C6H6O8N4 (P-1): theory against experiment

Volume
- calculated, r²SCAN+rVV10: 8.6 Å³/atom
- experiment: 9.03 Å³/atom (200 K, diffraction)